Calculated properties

At the r²SCAN level, orthorhombic Ga2Ag3Mg in No. 59 shows an average volume per atom of 17.1 Å³ per atom.
According to r²SCAN, monoclinic SiPN3 in No. 9 has an average volume per atom of 11.2 Å³ per atom.
At the r²SCAN level, trigonal GaYPr8 in No. 164 shows an average volume per atom of 35.4 Å³ per atom.
According to r²SCAN, orthorhombic Mo3CH2 in No. 71 has an average volume per atom of 9.3 Å³ per atom.
According to HSE06+D3, cubic As4O6 has an average volume per atom of 16.2 Å³ per atom. As measured, it has a volume of 16.98 Å³/atom (diffraction).
According to r2SCAN+rVV10, triclinic C3H5NS2 in No. 2 has an average volume per atom of 10.8 Å³ per atom. As measured, C3H5NS2 (P-1) has a volume of 11.34 Å³/atom (120 K, diffraction).
At the r²SCAN level, orthorhombic TaHfO3N in No. 38 shows an average volume per atom of 12.2 Å³ per atom.
According to r²SCAN, tetragonal Ta2Ti6O in No. 139 has an average volume per atom of 15.9 Å³ per atom.
According to r2SCAN+rVV10, orthorhombic Zr3Se4 in No. 65 has an average volume per atom of 22.1 Å³ per atom.
At the r²SCAN level, orthorhombic WCrNi2O8 in No. 59 shows an average volume per atom of 12.0 Å³ per atom.
According to r2SCAN+U, TaV3O6 in R3 has an average volume per atom of 10.8 Å³ per atom.
At the GGA-PBEsol level, hexagonal WTiC2 in No. 194 shows an average volume per atom of 9.9 Å³ per atom.
According to r2SCAN+rVV10, rhombohedral SnIn22ZnO32 in No. 160 has an average volume per atom of 14.0 Å³ per atom.
According to GGA-PBEsol, cubic BiLa8P6S in No. 225 has an average volume per atom of 27.4 Å³ per atom.
At the r²SCAN level, monoclinic TiNi2ZnLi2O6 in No. 12 shows an average volume per atom of 8.9 Å³ per atom.
According to HSE06, tetragonal Bi2LaO3Cl3 in No. 129 has an average volume per atom of 19.6 Å³ per atom.